Simulation summary

With rVV10, we obtain for Gd2O3 (Ia-3) a lattice parameter along the a axis of 10.888 Å. Experimentally, it has a = 10.812 Å (C-rare earth (bixbyite), not the stable form).

Calculations on Cr<sub>2</sub>SiO<sub>4</sub> (Fddd, no. 70) with PBEsol (remark: it relaxed far from the starting structure) yield a lattice parameter along the a axis of 5.787 Å, a b of 9.625 Å and a c-axis length of 10.627 Å. Measurements on it find a = 5.701, b = 9.585, c = 11.165 Å (diffraction, on the paper's own axes).

Calculations on epsilon-TeI<sub>4</sub> with revPBE (remark: it relaxed far from the starting structure) yield a lattice parameter along the a axis of 22.106 Å and a c-axis length of 13.681 Å. As measured, it has a = 16.12, c = 11.2 Å (tetragonal, X-ray diffraction).

With r²SCAN+D4, we obtain for A15 Nb<sub>3</sub>Ir a lattice parameter along the a axis of 5.139 Å. When it is measured, a = 5.135 Å (A15).

Calculations on KFeO<sub>2</sub> (Pbca, no. 61) with LDA yield a lattice parameter along the a axis of 5.378 Å, a b of 10.823 Å and a c-axis length of 15.572 Å. When it is measured, a = 5.577, b = 11.227, c = 15.89 Å (diffraction, on the paper's own axes).

Calculations on AlTi<sub>4</sub>N<sub>3</sub> MAX phase with BLYP yield a lattice parameter along the a axis of 3.030 Å and a c-axis length of 23.637 Å. Experimentally, it has a = 2.98, c = 23.37 Å (MAX phase).

With PBE+D3, we obtain for TlHgCl3 (Pnma) (remark: D3 may have made this false) a lattice parameter along the a axis of 9.201 Å, a b of 4.342 Å and a c-axis length of 14.141 Å. When TlHgCl3 (Pnma) is measured, a = 9.16, b = 4.355, c = 14.04 Å (powder X-ray diffraction, on the paper's own axes).

With r²SCAN, we obtain for calcite-type FeBO<sub>3</sub> a lattice parameter along the a axis of 4.622 Å and a c-axis length of 14.481 Å. Experiment gives it a = 4.628, c = 14.488 Å (calcite type, 298 K, X-ray powder diffraction).

With MS2, we obtain for C15 ZrFe<sub>2</sub> (Fd-3m, no. 227) a lattice parameter along the a axis of 6.978 Å. When it is measured, a = 7.06 Å.

With PBE0, we obtain for garnet-type Co<sub>3</sub>Al<sub>2</sub>Si<sub>3</sub>O<sub>12</sub> a lattice parameter along the a axis of 11.448 Å. Measurements on it find a = 11.46 Å (diffraction).

With PBE, we obtain for alpha-Sm a lattice parameter along the a axis of 3.659 Å and a c-axis length of 26.352 Å. In the lab, it shows a = 3.62, c = 26.25 Å (α).

With BEEF-vdW, we obtain for LiBH<sub>4</sub> (Pnma, no. 62) a lattice parameter along the a axis of 7.154 Å, a b of 4.469 Å and a c-axis length of 6.673 Å.

Calculations on Mg3Al2Si3O12 (Ia-3d) with r²SCAN+D4 yield a lattice parameter along the a axis of 11.420 Å. In the lab, it shows a = 11.44 Å (garnet).

Calculations on ZrSnS<sub>3</sub> (Pnma, no. 62) with r²SCAN+rVV10 yield a lattice parameter along the a axis of 9.303 Å, a b of 3.728 Å and a c-axis length of 13.830 Å. In the lab, it shows a = 9.188, b = 3.717, c = 13.839 Å (diffraction, on the paper's own axes).

Calculations on Yb<sub>2</sub>CdS<sub>4</sub> thiospinel with LDA yield a lattice parameter along the a axis of 10.878 Å. As measured, Yb2CdS4 (Fd-3m) has a = 11.056 Å (X-ray powder diffraction).

With SCAN, we obtain for PrPt (Pnma, no. 62) a lattice parameter along the a axis of 7.437 Å, a b of 4.552 Å and a c-axis length of 5.703 Å.

Calculations on SrMgSnSe<sub>4</sub> (Fdd2, no. 43) with HSE06 yield a lattice parameter along the a axis of 21.941 Å, a b of 22.186 Å and a c-axis length of 13.473 Å. As measured, SrMgSnSe4 (Fdd2) has a = 21.76, b = 21.858, c = 13.406 Å (293 K, diffraction, on the paper's own axes).

Calculations on Pr2Te4O11 (C2/c) with RPBE yield a lattice parameter along the a axis of 13.113 Å, a b of 5.334 Å, a c-axis length of 18.179 Å and a crystallographic angle β of 98.11 deg.

Calculations on powellite (CaMoO<sub>4</sub>) with vdW-DF3-opt2 yield a lattice parameter along the a axis of 5.219 Å and a c-axis length of 11.352 Å. As measured, it has a = 5.225, c = 11.432 Å (powellite, synthetic, annealed at 1000 C).

Calculations on CsCl-type RhGa with AM05 yield a lattice parameter along the a axis of 2.991 Å. When RhGa (Pm-3m) is measured, a = 3.003 Å (diffraction).

With vdW-DF3-opt2, we obtain for CdI2-type MgI<sub>2</sub> a lattice parameter along the a axis of 4.152 Å and a c-axis length of 6.801 Å. Experimentally, it has a = 4.148, c = 6.894 Å (hexagonal).

With HSE06, we obtain for CsTbCdSe<sub>3</sub> (Cmcm, no. 63) a lattice parameter along the a axis of 4.298 Å, a b of 16.210 Å and a c-axis length of 11.194 Å. In experiments on it, a = 4.261, b = 15.832, c = 11.11 Å (153 K, diffraction, on the paper's own axes).

With vdW-DF3-opt2, we obtain for type-a KCuF<sub>3</sub> a lattice parameter along the a axis of 5.801 Å and a c-axis length of 7.883 Å. In the lab, KCuF3 (I4/mcm) shows a = 4.141 Å (tetragonal polytype, I4/mcm, perovskite subcell).

Calculations on C16 Zr2Ni (I4/mcm) with optB86b-vdW yield a lattice parameter along the a axis of 6.455 Å and a c-axis length of 5.174 Å. Measurements on it find a = 6.483, c = 5.267 Å (CuAl2 (C16) type, 298 K).

Calculations on RbCuZrSe<sub>3</sub> (Cmcm, no. 63) with AM05 yield a lattice parameter along the a axis of 3.872 Å, a b of 15.447 Å and a c-axis length of 10.092 Å. Experimentally, RbCuZrSe3 (Cmcm) has a = 3.895 Å (single crystal, 293 K, single-crystal X-ray diffraction, on the paper's own axes).

Calculations on hydrophilite (CaCl<sub>2</sub>) with r²SCAN+rVV10 yield a lattice parameter along the a axis of 6.160 Å, a b of 6.463 Å and a c-axis length of 4.124 Å. Experiment gives it a = 6.24, c = 4.2 Å (on the paper's own axes).

With optB88-vdW, we obtain for rock salt GdAs a lattice parameter along the a axis of 5.885 Å. Measurements on it find a = 5.854 Å (diffraction).

With BLYP, we obtain for BaCuTeF (P4/nmm, no. 129) a lattice parameter along the a axis of 4.529 Å and a c-axis length of 9.776 Å. Measurements on BaCuTeF (P4/nmm) find a = 4.43, c = 9.371 Å (cell quoted from ICSD entry 245624).

With r²SCAN+D3, we obtain for pyrite-type MnSe<sub>2</sub> (Pa-3, no. 205) (remark: D3 may have made this false) a lattice parameter along the a axis of 6.355 Å. As measured, it has a = 6.43 Å (cubic).

Calculations on FeSi<sub>2</sub> (Cmce, no. 64) with r²SCANh yield a lattice parameter along the a axis of 9.781 Å, a b of 7.665 Å and a c-axis length of 7.725 Å. Experimentally, it has a = 9.863, b = 7.791, c = 7.833 Å (diffraction, on the paper's own axes).

Calculations on CdIn<sub>2</sub>S<sub>4</sub> (Fd-3m, no. 227) with RPBE yield a lattice parameter along the a axis of 11.139 Å. When it is measured, a = 10.819 Å (spinel).

With PBE0, we obtain for rhombohedral CsGeI<sub>3</sub> a lattice parameter along the a axis of 8.465 Å and a c-axis length of 10.924 Å. Experimentally, it has a = 8.358, c = 10.61 Å (293 K, diffraction).